Task: estimate the PBEsol+D3(BJ) result for CsSnAs (P6<sub>3</sub>mc).
Answer: incompressibility 31 GPa

Task: estimate the LDA result for Rb<sub>2</sub>O<sub>6</sub>IBr (R3m).
Answer: incompressibility 35 GPa

Q: What does PBEsol give for LaAgSb<sub>2</sub> (P4/nmm)?
A: The incompressibility is 71 GPa.
Measurements on it find a bulk modulus of 74 GPa (powder, synchrotron XRD in a diamond anvil cell).

Q: What does PET-OMAD-S (machine-learned potential) give for Ba<sub>3</sub>SrF<sub>8</sub> (Pm-3m)?
A: The incompressibility is 59 GPa.

Q: What does MACE-MPA-0 (machine-learned potential) give for TiSiC<sub>2</sub> (P-4m2)?
A: The incompressibility is 168 GPa.

Task: estimate the PBEsol result for Ti<sub>2</sub>CN (P4/mmm).
Answer: incompressibility 284 GPa

Q: What does PBEsol give for NbTa<sub>2</sub>C<sub>3</sub> (I4/mmm)?
A: The incompressibility is 336 GPa.

Q: What does PBEsol give for Hf<sub>3</sub>ZrN<sub>4</sub> (P-6m2)?
A: The incompressibility is 276 GPa.

Q: What does PBEsol give for cubic AlP (biaxially strained by -1% in the (001) plane)?
A: The incompressibility is 90 GPa.
In experiments on unstrained AlP (F-43m), the bulk modulus is 95 GPa.

Q: What does MACE-MPA-0 (machine-learned potential) give for YAlN<sub>2</sub> (P3m1)?
A: The incompressibility is 125 GPa.

Q: What does PBEsol give for CaTa<sub>2</sub>O<sub>6</sub> (P-31m)?
A: The incompressibility is 112 GPa.

Task: estimate the PBEsol result for NbTiCN (P3m1).
Answer: incompressibility 281 GPa

Task: estimate the rev-vdW-DF2 result for graphite (C) (P63/mmc) (+1% biaxial strain in the (0001) plane).
Answer: incompressibility 145 GPa
In experiments on unstrained C (graphite, AB stacked, P63/mmc), the bulk modulus is 35.8 GPa (derived from measured elastic constants).

Q: What does PBEsol give for hcp Tc?
A: The incompressibility is 330 GPa.
When Tc (P63/mmc) is measured, the bulk modulus is 281 GPa.

Task: estimate the PET-OMat-S (machine-learned potential) result for Ta<sub>3</sub>NbC<sub>4</sub> (P4/mmm).
Answer: incompressibility 309 GPa

Task: estimate the PBEsol result for Heusler LiRhGa<sub>2</sub>.
Answer: incompressibility 124 GPa